Computed values

AM05 run on alpha-WB [I41/amd] finished: cell volume per atom = 10.2 A^3/atom [lab value: volume = 10.27 Å³/atom (diffraction)]